Simulation summary

Task: estimate the DFT-PBE result for the point defect Sb(V) in VNbCN in #160 (doped with 25% antimony).
Answer: density of states within about 0.4 eV of the Fermi energy 0.434 states/eV per atom

Task: estimate the DFT (LDA) result for the (11-20) surface of TiCrSe2 in #164 (film thickness 7.1 Å).
Answer: vacuum work function 4.5 eV

Q: What does DFT-r2SCAN give for the point defect Se(Cl) in caesium hexachloroplatinate (Cs2PtCl6) in #225 (substitution level 1/24)?
A: The calculated largest gap near EF is 0.855 eV and the calculated E_LUMO − E_HOMO is 0.000 eV.
When undoped Cs2PtCl6 (Fm-3m) is measured, the optical gap is 2.16 eV (powder).

Task: estimate the DFT (LDA) result for the (001) surface of Y2Al3As2 in #12 (film thickness 14.0 Å).
Answer: density of states within about 0.2 eV of the Fermi energy 0.337 states/eV per atom

Q: What does DFT-PBE give for libethenite HCu2PO5?
A: The largest local spin magnetic moment μ_spin is 0.654 Bohr magnetons.

Task: estimate the PBE+D3(BJ) result for a sheet of NbSeSBr2 in P-1 (1 layer).
Answer: cleaving energy 0.3 J m-2

Task: estimate the optB88-vdW result for palladium diselenide (PdSe2) in #205.
Answer: density of states within about 0.4 eV of the Fermi energy 0.553 states/eV per atom

Q: What does DFT-PBE give for the point defect Ge(Si) in LaCu2Si2 in #139 (substitution level 1/10)?
A: The energy of substitution is 0.1 eV.

Task: estimate the SevenNet-l3i5 (machine-learned potential) result for sodium yttrium sulfide (NaYS2) in #166.
Answer: V/N 23 Å^3/atom
Experimentally, it has a volume of 22.49 Å³/atom (302 K, diffraction).

Task: estimate the DFT-PBE result for a two-dimensional (2D) nanosheet of InGa2Te3.
Answer: VBM depth below vacuum 5.3 eV

Q: What does PBE+D3(BJ) give for the (100) surface of diindium pentatelluride (In2Te5) in #87 (film thickness 12.0 Å)?
A: The VBM depth below vacuum is 5.1 eV.

Task: estimate the DFT-HSE06 result for the (010) surface of hafnium titanate (HfTiO4) in #11 (film thickness 7.3 Å).
Answer: VBM depth below vacuum 8.5 eV

Q: What does DFT-PBEsol give for the (100) surface of BTaO4 in I41/amd (9.3 Å film)?
A: The average nearest-neighbour interatomic distance is 1.559 Å, the slab thickness between the outermost nuclei is 8.397 Å and the smallest interatomic separation is 1.435 Å.

Q: What does DFT (LDA) give for NbWTi2O8 in #6 (remark: doubtful: the cell isn't fully relaxed)?
A: The density of states within about 0.4 eV of the Fermi energy is 0.420 states/eV per atom.

Q: What does DFT (LDA) give for a sheet of NbMoSe4 in Cm (2 layers)?
A: The vacuum work function is 5.8 eV.

Q: What does DFT-PBEsol give for the (110) surface of CoNiCu in I4mm (5.2 Å film)?
A: The γ_surf is 2.5 J m-2.

Q: What does r2SCAN+SOC give for the point defect Sb(Pb) in Sn2PbSi in #11 (substitution level 1/8)?
A: The density of states within about 0.4 eV of the Fermi energy is 0.158 states/eV per atom.

Q: What does DFT-PBE give for the (001) surface of cadmium selenide (CdSe) in #225 (film thickness 11.5 Å)?
A: The vacuum work function is 5.1 eV.

Q: What does PET-OMat-S (machine-learned potential) give for the neutral point defect V(I) in a sheet of YCI (24 atoms per supercell, pure elements as reference)?
A: The ΔEf is 2.4 eV.

Task: estimate the SevenNet-l3i5+D3(BJ) (machine-learned potential) result for KBiS2 in R-3m.
Answer: V/N 27 Å^3/atom
When it is measured, the volume is 27.18 Å³/atom (293 K, diffraction).

Task: estimate the DFT-PBE result for the (110) surface of Co2CdSi in #123 (film thickness 5.9 Å).
Answer: density of states within about 0.2 eV of the Fermi energy 1.209 states/eV per atom

Task: estimate the DFT-r2SCAN result for the neutral point defect Mo(Al) (next to 8 Al, 1 Mo and 3 Ti) in TiMoAl6 in #12 (24 atoms per supercell).
Answer: average outward displacement of the defect's nearest neighbors -0.021 Å and maximum change in position of a host atom 0.092 Å

Task: estimate the DFT-PBEsol result for Pb2Si4C5Ge in #8.
Answer: density of states within about 0.4 eV of the Fermi energy 0.088 states/eV per atom

Task: estimate the BLYP result for the neutral point defect V(N) (next to 1 Si) in Sn3Si3N8 in #174 (28 atoms per supercell, pure elements as reference) (remark: doubtful: it includes the strain energy of another functional's geometry).
Answer: ΔEf 0.8 eV

Q: What does HSE06@PBE give for the (0001) surface of β-Ge3N4 in P63/m (7.7 Å film)?
A: The VBM depth below vacuum is 6.8 eV.

Q: What does SevenNet-0 (machine-learned potential) give for a two-dimensional (2D) nanosheet of VCrO2Cl2?
A: The average two-dimensional elastic modulus E2D is 69.04 N/m and the ΔE_mix vs. isostructural 2D CrOCl and 2D VOCl is 17.44 meV/atom.

Task: estimate the revPBE+D3 result for a two-dimensional (2D) nanosheet of Sn2S3Se in #31 (1-layer-thick film) (remark: doubtful: it includes the strain energy of another functional's geometry).
Answer: formation energy -0.4 eV per atom

Q: What does DFT-PBE give for the neutral point defect V(Zr) in ZrW2 in #141 (biaxially strained by -2.4% in the (001) plane, cell of 24 atoms)?
A: The average outward displacement of the defect's nearest neighbors is -0.009 Å and the maximum change in position of a host atom is 0.028 Å.

Q: What does DFT-PBE give for Ta3Si3C5 in #8?
A: The calculated energy gap is 0.0 eV.

Q: What does DFT (LDA) give for the (010) surface of MgZnO2 in #65 (film thickness 15.4 Å)?
A: The γ_surf is 3.5 J m-2.

Q: What does HSE06@PBE give for a two-dimensional (2D) nanosheet of BiSbSeTe2 in #6 (1-layer-thick film) (remark: doubtful)?
A: The VBM depth below vacuum is 5.1 eV.

Q: What does MACE-MPA-0 (machine-learned potential) give for the (11-20) surface of InGaAl3As5 in #160 (film thickness 4.1 Å)?
A: The γ_surf is 0.5 J m-2.